Within HSE06, BaSrLu₂Se₆ (space group Cm, no. 8) (constrained to the BaSrSc₂Se₆ lattice) is found to have a calculated smallest valence-to-conduction band gap at the same k-point of 2.910 eV.
Ti2Mo2Se5Te3 (space group P3m1) (+3% biaxial strain in the (0001) plane) was studied in vdW-DF3-opt1, where its electronic DOS in a window of about ±0.4 eV centered on the Fermi energy equals 0.395 states/eV per atom, its energy relative to the unstrained structure equals 16.35 meV atom⁻¹ and its average of the two in-plane principal stresses (tension taken as positive) equals 3.880 GPa.
Within rVV10, SnB₂O₃Cl₂ (space group P31m, no. 157) is found to have an average electron effective mass of 0.76 m_0.
Within HSE06, Sn₂GeSi₂ (space group R3̄m, no. 166) ((0001) in-plane biaxial strain of +0.8%) (remark: doubtful) is found to have a calculated Eg of 0.3 eV.
Within PBEsol, BaSrAuAs (space group F4̄3m, no. 216) (remark: doubtful) is found to have a static relative permittivity of 39.
hafnium(IV) silicate (space group I4₁/amd, no. 141) ((001) in-plane biaxial strain of -1.5%) was studied in LAK, where its calculated smallest valence-to-conduction band gap at the same k-point equals 6.737 eV.
Within PBEsol, LiBa₂TiO₆ (space group Fm3̄m, no. 225) is found to have a heat of formation of -2.3 eV atom⁻¹.
Within r2SCAN+D3(BJ), In₄Se₅S (space group Cm, no. 8) is found to have a lattice parameter a of 18.92 Å, a unit-cell parameter b of 3.909 Å, a cell parameter along the c axis of 6.926 Å, a volumetric mass density of 5.779 g/cc, a nearest-neighbor distance averaged over all atoms of 2.608 Å and a lattice parameter β (conventional cell) of 96.05 degrees.
As measured, Sn (I41/amd) has a volume of 27.06 Å³/atom (298 K, diffraction). hcp elemental tin was studied in PBEsol, where its volume per atom equals 26 Å^3/atom.
Within MGGAC, SbGa₃P₂As₂ (space group P3m1, no. 156) (under 4 GPa) is found to have a calculated Eg of 0.0 eV.
Al₇P₂Sb₅ (space group R3m, no. 160) was studied in PET-MAD-S 1.6+D3(BJ) (machine-learned potential), where its incompressibility equals 59 GPa.
ZrMo₂C (space group P6₃/mmc, no. 194) was studied in optB88-vdW, where its electronic DOS in a window of about ±0.2 eV centered on the Fermi energy equals 0.843 states/eV per atom.